Simulation summary

TiNbS4 (Cmmm, #65) | MACE-MPA-0 (machine-learned potential) (remark: without LO-TO splitting) | highest zone-center phonon: 361 cm⁻¹
LuScTa2O8 (C2) | MACE-MPA-0 (machine-learned potential) (remark: without LO-TO splitting) | highest zone-center phonon: 791 cm⁻¹
wurtzite HgTe, -1.5% biaxial strain in the (11-20) plane | Stillinger-Weber (force field) (remark: without LO-TO splitting) | highest zone-center phonon: 173 cm⁻¹; vs experiment: HgTe (zinc blende, F-43m): highest zone-centre phonon = 116 cm⁻¹ (film, 1.5 K, resonant Raman scattering)
Fe2CoPd (R-3m, #166) | PET-OMat-S (machine-learned potential) (remark: without LO-TO splitting) | highest zone-center phonon: 247 cm⁻¹
MgZnSe2 (R-3m, #166), +2% uniaxial strain along [0001], other dimensions held | PBEsol (remark: without LO-TO splitting) | highest zone-center phonon: 262 cm⁻¹
Sc5GaN6 (C2/m, #12) | PET-OMAD-S (machine-learned potential) (remark: without LO-TO splitting) | highest zone-center phonon: 673 cm⁻¹
BaSrTi2O6 (Amm2) | PBEsol (remark: without LO-TO splitting) | highest zone-center phonon: 761 cm⁻¹
LaCuOS (P4/nmm, #129), +1% biaxial strain in the (001) plane | PBEsol (remark: without LO-TO splitting) | highest zone-center phonon: 456 cm⁻¹
rutile HfO2 (P4_2/mnm, #136) | PBE (remark: without LO-TO splitting) | highest zone-center phonon: 771 cm⁻¹; vs experiment: HfO2 (P21/c): highest zone-centre phonon = 773 cm⁻¹ (Raman scattering)
InGaAlP3 (Imm2, #44), +3% biaxial strain in the (001) plane, other dimensions held | PBEsol (remark: without LO-TO splitting) | highest zone-center phonon: 396 cm⁻¹
PbNbAsO6 (P312, #149) | PBE (remark: without LO-TO splitting) | highest zone-center phonon: 704 cm⁻¹
SiSn (P6_3mc, #186), +0.5% biaxial strain in the (0001) plane | optB88-vdW (remark: without LO-TO splitting) | highest zone-center phonon: 336 cm⁻¹